Calculated properties

Task: estimate the DFT-HSE06 result for FeRuN4 (space group P2/m) (1 + 1 superlattice).
Answer: average volume per atom 8.2 A^3/atom

Task: estimate the DFT-r2SCAN result for Au3GaTe4 (space group No. 121).
Answer: average volume per atom 30.0 A^3/atom

Task: estimate the DFT-PBEsol result for Au6CuPdIn2 (space group No. 156) ((1+1) SL).
Answer: average volume per atom 19.0 A^3/atom

Q: What does MS-B86bl give for TaTiSi2 (space group Pmc21) (2 + 2 superlattice)?
A: The average volume per atom is 15.0 A^3/atom.

Task: estimate the MACE-MPA-0 (machine-learned potential) result for Ru2Ge (space group No. 62).
Answer: average volume per atom 14.1 A^3/atom

Q: What does DFT-PBEsol give for ordered Mg0.5Zn1.5CoSn (space group No. 156)?
A: The average volume per atom is 15.8 A^3/atom.

Task: estimate the SevenNet-l3i5 (machine-learned potential) result for La2Lu2SiGeO (space group P4/mmm) (2 + 2 superlattice).
Answer: average volume per atom 23.2 A^3/atom

Task: estimate the DFT-r2SCAN result for Hf2TiN (space group Cmmm).
Answer: average volume per atom 16.4 A^3/atom

Task: estimate the DFT-r2SCAN result for ordered TaPtSi0.25Ge0.75 (space group No. 6).
Answer: average volume per atom 15.8 A^3/atom

Task: estimate the MS1 result for ordered TlAlPSb0.5As0.5 (space group No. 6) ((2+2) SL).
Answer: average volume per atom 26.8 A^3/atom

Q: What does DFT-r2SCAN give for CrFeIrPt (space group No. 25) ((2+2) SL) (remark: not the ground state)?
A: The average volume per atom is 14.1 A^3/atom.

Task: estimate the r2SCAN+D3(BJ) result for Zr4Ag (space group No. 139).
Answer: average volume per atom 21.5 A^3/atom

Q: What does LAK give for Zr2PdAuGa2 (space group No. 187) ((1+1) SL)?
A: The average volume per atom is 18.6 A^3/atom.

Q: What does DFT-r2SCAN give for MoWCr10 (space group Pmmm) (1 + 1 superlattice)?
A: The average volume per atom is 12.1 A^3/atom.

Task: estimate the DFT-PBEsol result for ordered Zr0.5Ti0.5S (space group No. 59) ((2+2) SL).
Answer: average volume per atom 15.8 A^3/atom

Q: What does HISS give for La2VWN4 (space group No. 51) ((2+2) SL)?
A: The average volume per atom is 13.7 A^3/atom.

Task: estimate the DFT-PBEsol result for ZnSiAsP (space group No. 81) ((2+2) SL).
Answer: average volume per atom 20.0 A^3/atom

Task: estimate the DFT-PBEsol result for WNi3 (space group P4/mmm).
Answer: average volume per atom 11.7 A^3/atom

Task: estimate the DFT-HSE06 result for HfV3 (space group No. 129).
Answer: average volume per atom 15.5 A^3/atom

Q: What does HSE06+D3(BJ) give for ordered BiSeI0.5Cl0.5 (space group No. 156) ((2+2) SL)?
A: The average volume per atom is 30.4 A^3/atom.

Task: estimate the DFT-HSE06 result for CoNiIr4Si4 (space group P-3m1) (2 + 2 superlattice).
Answer: average volume per atom 13.2 A^3/atom

Q: What does DFT-PBEsol give for ordered Mo0.5W0.5N (space group No. 187) ((1+1) SL)?
A: The average volume per atom is 10.0 A^3/atom.

Task: estimate the DFT-HSE06 result for zircon-type ScPO4.
Answer: average volume per atom 10.5 A^3/atom
Measurements on it find a volume of 10.50 Å³/atom (diffraction).

Task: estimate the PBEsol+D3 result for ordered AgAl0.5Ga0.5O2 (space group No. 187) ((2+2) SL).
Answer: average volume per atom 11.4 A^3/atom

Q: What does DFT-r2SCAN give for LaYIr2As2 (space group No. 25) ((2+2) SL)?
A: The average volume per atom is 21.2 A^3/atom.

Q: What does DFT-r2SCAN give for HfFe2Al (space group No. 225)?
A: The average volume per atom is 13.3 A^3/atom.

Task: estimate the DFT-r2SCAN result for CoPdMnNi (space group R-3m) (4 + 4 superlattice) (remark: doubtful).
Answer: average volume per atom 12.8 A^3/atom

Q: What does DFT-PBEsol give for TiCo2CuGa2 (space group No. 38)?
A: The average volume per atom is 12.3 A^3/atom.

Q: What does DFT-PBEsol give for GeSc2S2Te2 (space group No. 44)?
A: The average volume per atom is 24.0 A^3/atom.

Q: What does DFT-PBEsol give for Li3AgH4Se4 (space group No. 3)?
A: The average volume per atom is 17.8 A^3/atom.

Task: estimate the PET-OMat-S+D3(BJ) (machine-learned potential) result for TlAlPAs (space group Pmm2).
Answer: average volume per atom 24.9 A^3/atom

Q: What does PET-MAD-S 1.6 (machine-learned potential) give for Ba2AgIrS4 (space group No. 38) ((2+2) SL)?
A: The average volume per atom is 25.8 A^3/atom.